akimotoite (MgSiO3) (space group R-3)
functional: DFT-r2SCAN
ρ_calc: 3.80 g/cc
signed distance to the hull of all other phases (positive above): 109 meV per atom
atomisation energy per atom: 5.94 eV/atom
experimental value: density = 3.8 g/cm³ (akimotoite)

G-lanthanum pyrosilicate (space group P2_1/c)
functional: DFT-r2SCAN
ρ_calc: 4.69 g/cc
signed distance to the hull of all other phases (positive above): 5 meV per atom
atomisation energy per atom: 6.86 eV/atom
experimental value: density = 4.85 g/cm³ (monoclinic)

Al2SnSe (space group I-42d)
functional: DFT-r2SCAN
magnetic moment per atom: 0.00 Bohr magnetons per atom

monoclinic BaPb4Zr5O15 (space group Cm)
functional: DFT-r2SCAN
B0: 134 GPa

cubic Mg3NiO4 (space group Pm-3m), ion: O, by: vacancy, directions: 3
functional: a search for hops corrected in HSE06 (with a learned potential, which alone relaxed some or all structures)
remark: here with no correction for the supercell's size
HSE06 hybrid-functional 3D percolation barrier for oxygen vacancy hopping: 2.31 eV

rhombohedral Sc2GeTe (space group R3m)
functional: r2SCAN+rVV10
calculated VBM–CBM gap: 0.00 eV

Ca3Fe12CrTi16O48 (space group P1)
functional: r2SCAN+U
ρ_calc: 4.71 g/cc
signed distance to the hull of all other phases (positive above): 58 meV per atom

triclinic Ca8CrGe7O24 (space group P-1)
functional: r2SCANh
E_form: -2.50 eV/atom

hexagonal Hf6CoGa2 (space group P-62m)
functional: DFT-r2SCAN
remark: the magnetic order is undecided
largest atom-resolved magnetic moment: 0.08 μ_B
μ_0M_s: 0.02 T

hexagonal Tm5MgIn3 (space group P6_3/mcm), (10-12) surface plane
functional: DFT-r2SCAN
WF: 3.60 eV

monoclinic CsZr2Cl9 (space group P2/c), start: r²SCAN
functional: GW (G0W0 from r2SCAN)
calculated VBM–CBM gap: 6.17 eV

MgZr3N (space group Pm-3m), (100) surface
functional: DFT-r2SCAN
remark: on the Zr2N side of (100), next to Zr
r2SCAN energy of H2O fragments coadsorbed on neighboring sites: -2.75 eV

monoclinic GaAl2N3 (space group Cm), (101) surface plane
functional: band alignment in G0W0 (on r2SCAN's bands)
ionisation energy of the most stable surface (G₀W₀): 7.36 eV
G0W0 electron affinity: 2.09 eV

cubic La4ZnTe3 (space group Pm-3m)
functional: r2SCAN+rVV10
magnetic moment per atom: 0.00 Bohr magnetons per atom

orthorhombic Au3Pb2 (space group Fdd2), (001) surface plane
functional: r2SCAN+rVV10
surface energy γ: 0.82 J/m^2

Nb2NiSi2 (space group Immm), (011) surface, no spin
functional: DFT-r2SCAN
surface energy γ: 2.50 J/m^2

Hg2TeS (space group Pna21)
functional: DFT-HSE06
calculated VBM–CBM gap: 0.21 eV

orthorhombic Sm2Ir3Ga9 (space group Cmcm), (001) surface plane
functional: DFT-r2SCAN
surface energy γ: 1.42 J/m^2

trigonal Ba5Cr5O14 (space group P-3m1)
functional: DFT-r2SCAN
ρ_calc: 5.71 g/cc
signed distance to the hull of all other phases (positive above): -11 meV per atom
atomisation energy per atom: 5.52 eV/atom

Ba3YbTi4(PO4)8 (space group C2), no spin
functional: r2SCAN+U
ρ_calc: 3.93 g/cc

cubic Ga3VO6 (space group Ia-3)
functional: r2SCAN+U
mean atomic volume: 10.1 A^3/atom

tetragonal lithium calcium germanate (Li2CaGeO4) (space group I-42m)
functional: DFT-HSE06
calculated VBM–CBM gap: 6.22 eV

KBaPO4 (space group Pnma)
functional: r2SCAN+rVV10
mean atomic volume: 15.3 A^3/atom
experimental value: volume = 15.55 Å³/atom (diffraction)

Rb2SrBr4 (space group Cmce)
functional: r2SCAN+U ΔSCF, scaled to measurement
remark: in a strongly distorted host
estimated energy of the first Ce³⁺ 4f–5d absorption band: 3.46 eV

rhombohedral Mg2InTaO6 (space group R3), neutral Ta monovacancy
functional: DFT-r2SCAN
total magnetic moment change ΔM upon vacancy formation: 1 μ_B

NaCd2InTe4 (space group I-42m)
functional: GLLB-SC
calculated ΔEg (smallest vertical gap minus band gap, GLLB-SC): 0.00 eV

monoclinic K2Lu(CO3)(PO4) (space group P2_1/m)
functional: DFT-HSE06
calculated VBM–CBM gap: 6.23 eV

LaTiN2 (space group Pmmn), (101) surface
functional: DFT-r2SCAN
WF: 2.57 eV

tetradymite (Bi14Te13S8) (space group R-3), (0001) surface
functional: r2SCAN+rVV10
VBM depth below vacuum: 5.53 eV

cubic Eu3HgO (space group Pm-3m), (221) surface plane
functional: DFT-r2SCAN
surface energy γ: 0.73 J/m^2

rhombohedral Ca2Hf7O16 (space group R-3)
functional: r2SCAN+rVV10
area-weighted mean surface energy from the Wulff construction: 1.34 J/m^2
fractional area of the dominant set of symmetry-equivalent faces on the Wulff polyhedron: 77 %
flatness of the Wulff construction: 1
elongation of the Wulff shape: 1.17
particle sphericity from the Wulff construction: 0.857
formation energy ΔEf for a 5 nm crystallite: -3.656 eV/atom

monoclinic Cu8Hg4TcSi3Te8Se8 (space group C2)
functional: r2SCAN+rVV10
ρ_calc: 6.57 g/cc
signed distance to the hull of all other phases (positive above): 86 meV per atom
atomisation energy per atom: 3.27 eV/atom